Calculated properties

the strontium scandium oxide Sr2Sc2O5 [C2/m] was studied in AM05, where its calculated smallest direct gap equals 3.840 eV.
the copper gallium sulfide CuGaS2 [R-3m] was studied in HSE06 hybrid DFT, where its calculated smallest direct gap equals 2.498 eV and its hole mass (harmonic mean over directions) equals 0.575 m_e. Experimentally, CuGaS2 (I-42d) has a band gap of 2.43 eV. Experimentally, CuGaS2 (I-42d) has a hole mass of 0.69 m_e (single crystal, Hall-effect analysis).
CdZn4S5 [R3m] (+3.6% shear strain between [0001] and [11-20]) was studied in HSE06 hybrid DFT, where its calculated smallest direct gap equals 2.687 eV, its energy relative to the unstrained cell equals 2.128 meV/atom and its shear stress equals 0.900 GPa. In the lab, CdZn4S5 (alloy, F-43m) shows a band gap of 3.25 eV (film, 190 nm, optical absorption).
B2NP [Pmn21] (-0.75% uniaxial strain along [010]) was studied in r²SCAN0, where its calculated smallest direct gap equals 2.483 eV.
Zn3SSe2 [I-4m2] (+0.8% biaxial strain in the (001) plane) was studied in B3LYP, where its calculated smallest direct gap equals 2.869 eV.
Al2CO [R-3m] was studied in optB86b-vdW, where its calculated smallest direct gap equals 0.797 eV.
the magnesium molybdenum nitride MgMoN2 [P63/mmc] was studied in GW (G₀W₀@r²SCAN), where its calculated smallest direct gap equals 2.257 eV.
Within HSE06 hybrid DFT, Pb4CdS5 [I4] is found to have a calculated smallest direct gap of 1.562 eV.
Within HSE06 hybrid DFT, the magnesium lead sulfide MgPb2S3 [Immm] is found to have a calculated smallest direct gap of 1.900 eV.
Within HSE06 hybrid DFT, Rb2K2BeAsP [R3m] (-1% uniaxial strain along [11-20]) is found to have a calculated smallest direct gap of 1.584 eV.
MoSeTe [R3m] (-1.5% biaxial strain in the (0001) plane) was studied in HSE12, where its calculated smallest direct gap equals 2.072 eV.
the indium aluminum nitride InAl2N3 [P-3m1] was studied in HSE06 hybrid DFT, where its calculated smallest direct gap equals 4.236 eV.
RbK2P [Fm-3m] was studied in HSE06 hybrid DFT, where its calculated smallest direct gap equals 1.697 eV.
the gold aluminum sulfide AuAlS2 [R-3m] (+2% biaxial strain in the (0001) plane) was studied in MN15-L, where its calculated smallest direct gap equals 2.769 eV.
Cu2O [Pn-3m] (+2.25% uniaxial strain along [111], other dimensions held) was studied in HSE12s, where its calculated smallest direct gap equals 2.205 eV. In experiments on unstrained Cu2O (Pn-3m), the band gap is 2.17 eV (300 K, direct).
Within HSE06 hybrid DFT, Zn4SSe2Te [I-42m] (-1% uniaxial strain along [001]) is found to have a calculated smallest direct gap of 2.321 eV, an energy relative to the unstrained cell of 0.435 meV/atom and a uniaxial stress, positive in tension of -0.478 GPa.